Simulation summary

Compound	Space group	System	measured	Functional	Remark	Result
nickel monosilicide	Pmmn	+3.6% (001) biaxial strain	-	PBE	-	average DOS within approximately ±0.2 eV of the Fermi level 0.306 states/eV per atom; ⟨v_F⟩ 5.511 10⁵ m/s; energy relative to the unstrained structure 26.96 meV atom⁻¹; mean in-plane normal stress in the tension-positive convention 9.727 GPa
Ti3Hf3C4Si2	P3m1	-	-	PBEsol	-	ΔH_f -0.90 eV atom⁻¹
PtZrS4	P2/m	-	-	PBE+D3(BJ)	-	volume per atom 19.7 Å³/atom
AlTi6N7	C2/m	at the lattice parameters of Ga6AlN7	-	HSEsol	-	calculated energy band gap 0.00 eV
Sn5MgO6	Cm	-	-	PBE	doubtful: it includes the strain energy of another functional's geometry	ΔH_f -1.30 eV atom⁻¹
Bi2RuFeO6	R3	+3% biaxial strain in the (0001) plane, other dimensions held	-	MACE-MPA-0 (machine-learned potential)	doubtful: the reference from which the result counts may be unsound	energy relative to the unstrained structure 8.307 meV atom⁻¹
rock-salt cadmium(II) telluride	Fm-3m	-	CdTe (F-43m): volume 34.01 Å³/atom (diffraction)	PBEsol+SOC	-	volume per atom 27.1 Å³/atom
RuAu4	R-3m	-	-	PBE	-	volume per atom 17.1 Å³/atom
Si2GeO6	C2	+2.25% (001) biaxial strain	-	SevenNet-0 (machine-learned potential)	-	volume per atom 14.2 Å³/atom
GeTi5C5Sn	Cm	-	-	MACE-MPA-0 (machine-learned potential)	-	G_Hill 85.42 GPa; aggregate Young's modulus Y (VRH) 220.9 GPa; Poisson's ratio (Voigt–Reuss–Hill average) 0.293; speed of sound (longitudinal, polycrystalline) 7.126 km/s; isotropic aggregate V_S 3.857 km/s; Debye temperature from elastic constants 562.5 K
Zn3Cd3SSe5	P3m1	-	-	PET-OMAD-S (machine-learned potential)	-	G_Hill 19.50 GPa; aggregate Young's modulus Y (VRH) 52.44 GPa; elastic modulus C11 79.45 GPa; elastic modulus C12 43.38 GPa; elastic modulus C13 39.05 GPa; elastic modulus C33 109.4 GPa
Te	C2/m	-	-	PBE	doubtful: the k-mesh, or the interpolation on it, may be too coarse	average DOS within approximately ±0.2 eV of the Fermi level 0.404 states/eV per atom; ⟨v_F⟩ 8.391 10⁵ m/s
ordered Ca0.5Sr0.5GeO3	P4/mmm	-	-	PBE	-	lowest optical phonon frequency at Γ (imaginary shown as negative) 87.01 cm-1
TeMoO6	-	sheet	-	PBE	doubtful	WF 9.40 eV
CuAu-I Al0.5Ga0.5As	-	-3% (110) biaxial strain	-	PBE+D3	-	volume per atom 22.5 Å³/atom
SrCaPb2O6	P4/mmm	-	-	PW91	-	ΔH_f -1.53 eV atom⁻¹
MgMo	Pm-3m	-	-	PBEsol	-	calculated density 6.047 g/cm3; mean nearest-neighbor separation 2.778 Å; a 3.208 Å; average nearest-neighbor distance at the 8-coordinate Mo site 2.778 Å
ZnCdMgO3	P3m1	-	-	PBEsol	-	a 3.099 Å; lattice parameter c 7.704 Å; calculated density 6.481 g/cm3; mean nearest-neighbor separation 2.166 Å
M'-type yttrium orthotantalate	-	-0.5% (100) biaxial strain	-	TPSS	-	directionally averaged hole effective mass (harmonic mean) 1.832 m0
Ni3O4	Fd-3m	-	-	LDA	-	average DOS within approximately ±0.4 eV of the Fermi level 0.587 states/eV per atom
Ni3PdGe2Si2	Pm	+2% strain applied along the [001] axis	-	MACE-MPA-0 (machine-learned potential)	-	volume per atom 13.6 Å³/atom
MgO	F-43m	on the lattice of ZnO	unstrained MgO (Fm-3m): shear modulus 131 GPa, Young's modulus 300 GPa (298 K)	PBEsol	-	G_Hill 45.70 GPa; aggregate Young's modulus Y (VRH) 122.3 GPa; elastic modulus C11 151.6 GPa; elastic modulus C12 113.8 GPa; elastic modulus C44 81.29 GPa
ordered Ge0.5Sn0.25Si0.25O2	P1	-2.25% (001) biaxial strain	-	PBEsol	-	a 5.058 Å; b-axis lattice constant 5.100 Å; lattice parameter c 8.826 Å; calculated density 3.517 g/cm3; mean nearest-neighbor separation 1.716 Å; shortest Sn nearest-neighbour distance 1.934 Å
Al4GaInAs6	C222	-	-	PET-MAD-S 1.6+D3(BJ) (machine-learned potential)	-	volume per atom 23.4 Å³/atom